Simulation summary

formula, symmetry, case, theory, result, experiment
KGaPb2, P4/mmm, -, r2SCAN+rVV10, net magnetization 0.00 μB per atom, -
Cs4CdP2, R-3m, -, Slack's formula on r2SCAN+rVV10's elastic constants, lattice thermal conductivity at 300 K from the Slack model 0.4 W/mK, -
InGaS2, Cm, -, r2SCAN+rVV10, ρ 4.65 g cm⁻³; cohesive energy (E_coh) 3.64 eV/atom, -
Cs2IBrF2, I4mm, -, r²SCAN, net magnetization 0.00 μB per atom, -
CdZnGe2O6, R3, -, HSE, computed energy band gap 3.83 eV, -
CaMg2, P63/mmc, -, linear response in PBEsol, total EPC strength 0.20, -
KSn2SbTe4, R-3m, -, HSE, computed energy band gap 0.60 eV, -
TaVH4, P4/mmm, -, r²SCAN, atomic volume 7.0 A^3/atom, -
TiH4As2O9, I4, start: HSE06, GW (G0W0 from HSE06), computed energy band gap 6.97 eV, -
marcasite FeS2, Pnnm, -, r²SCAN, static dielectric constant 18.7, FeS2 (Pa-3): static permittivity 24.11
Rb2PtH2I2, Pmm2, -, r2SCAN+rVV10, atomic volume 31.3 A^3/atom, -
Na2TeI2Cl4, C2/m, -, r2SCAN+rVV10, ΔE_f -1.11 eV/atom, -
MgHf3N4, Pm-3m, -, r²SCAN, "minimum plasma frequency over polarization directions 6.70 eV; flat-surface solar absorptance 31 %; plasmonic figure of merit −ε′/ε″ at 633 nm 0.93; R(633 nm) 52 %; reflectance contrast between polarisations at 633 nm 0 points; principal plasma energy ratio ħω_p,mid/ħω_p,max 1", -
SrGeP2Se6, P21, -, r2SCAN+rVV10, lowest zone-center optical phonon frequency 44 cm⁻¹; top of the phonon spectrum at Γ with the LO–TO correction applied 486 cm⁻¹; mean wavenumber of the polar vibrational modes 84 cm⁻¹, -
CaSn3, Pm-3m, -, "PBEsol, quasi-harmonic to first order", direction-averaged linear CTE at 300 K from PBEsol 21.9 ppm/°C; mode-averaged Grüneisen parameter at 300 K calculated with the PBEsol functional 2.07; PBEsol temperature derivative of pressure at constant volume at 300 K 3.27 MPa/K, -
CuNbOCl4, P4/n, -, r2SCAN+rVV10, ρ 3.71 g cm⁻³; E_compound − E_competing phases 27 meV atom⁻¹; cohesive energy (E_coh) 4.28 eV/atom, -